## Cd₄Be₃S₆Se (space group R3m)
r²SCAN results
cell volume per atom: 20.9 Å3/atom

## CoNi2 (space group C2/m)
EAM (force field) results
cell volume per atom: 11.0 Å3/atom

## Ba₂IrN₆ (space group Fm3̄m)
MACE-MPA-0 (machine-learned potential) results
cell volume per atom: 18.7 Å3/atom

## Au₃NiSn₃ (space group R3̄)
GGA-PBEsol results
cell volume per atom: 19.7 Å3/atom

## Heusler MnCo₂Si (space group Fm3̄m), (001) biaxial strain, ε = -2.4%
GGA-PBEsol results
cell volume per atom: 10.5 Å3/atom
experiment: unstrained MnCo2Si (Fm-3m): volume 11.09 Å³/atom (diffraction)

## Ru₂Ge₃ (space group R3̄c), (101̄0) biaxial strain, ε = -0.5%
HSE results
cell volume per atom: 16.6 Å3/atom
experiment: unstrained Ru2Ge3 (Pbcn): volume 15.11 Å³/atom (diffraction)

## Pt₃Cu₂ (space group R3̄m)
r²SCAN+SOC results
cell volume per atom: 14.0 Å3/atom

## SrCa₇Ni₄ (space group P1)
HSE results
cell volume per atom: 30.2 Å3/atom

## Ca2ZnSeO6 (space group R-3)
r²SCAN results
cell volume per atom: 11.0 Å3/atom

## Cu₂I₄BrCl (space group Pm)
HSE results
cell volume per atom: 32.8 Å3/atom

## FeIr₃ (space group P6₃/mmc)
GGA-PBEsol results
remark: not the ground state
cell volume per atom: 13.4 Å3/atom

## C₂Cl₄N₃P (space group Cmcm)
r²SCAN+D3(BJ) results
cell volume per atom: 19.3 Å3/atom